Task: estimate the PET-OMat-S (machine-learned potential) result for YGa2 in P6/mmm.
Answer: mean atomic volume 21 Å³ per atom
When it is measured, the volume is 21.05 Å³/atom (diffraction).